Simulation summary

Q: What does GGA-PBE give for cubic BaF2 (space group No. 225)?
A: The lattice parameter a is 6.269 Å, the mass density is 4.727 g/cm³, the mean distance to the closest neighbouring atom is 2.715 Å and the average distance from Ba to its 8 nearest neighbors is 2.715 Å.
When it is measured, a = 6.19 Å and the density is 4.88 g/cm³ (single crystal).

Task: estimate the GGA-PBE result for TiTaWVC2 (space group Pm) (2 + 2 superlattice).
Answer: cell volume per atom 13 Å³/atom

Q: What does GGA-PBE give for iron nickel platinum boride (Fe2NiPtB4) (space group No. 6) ((2+2) SL)?
A: The average DOS within approximately ±0.4 eV of the Fermi level is 0.448 states/eV per atom, the degree of spin polarisation around EF is -20.49 % and the maximum spin magnetic moment on a single atom is 0.857 μ_B.

Task: estimate the DFT-LDA result for a sheet of ordered InSe0.5S0.5 (bilayer, 180° twist, Se on top of In) (remark: doubtful).
Answer: ionization potential 6.2 eV

Q: What does GGA-PBE give for intermetallic BaMg2Bi2 (space group No. 164)?
A: The cell volume per atom is 35 Å³/atom.
As measured, it has a volume of 33.63 Å³/atom (diffraction).

Task: estimate the GGA-PBE result for intermetallic CuIr (space group No. 123) ((1+1) SL).
Answer: average DOS within approximately ±0.4 eV of the Fermi level 1.396 states/eV per atom, Voigt–Reuss–Hill shear modulus 72.12 GPa, VRH-averaged elastic modulus E 195.7 GPa, orientationally averaged unscreened plasma frequency 7.263 eV, in-plane Drude plasma frequency 7.867 eV and c-axis unscreened plasma energy 5.873 eV

Task: estimate the GGA-PBEsol result for ordered NiSe0.5S0.5 (space group No. 160) ((1+1) SL).
Answer: ΔHf -0.4 eV atom⁻¹

Q: What does GGA-PBEsol give for NbZrCN (space group No. 99) ((4+4) SL)?
A: The average DOS within approximately ±0.4 eV of the Fermi level is 0.353 states/eV per atom.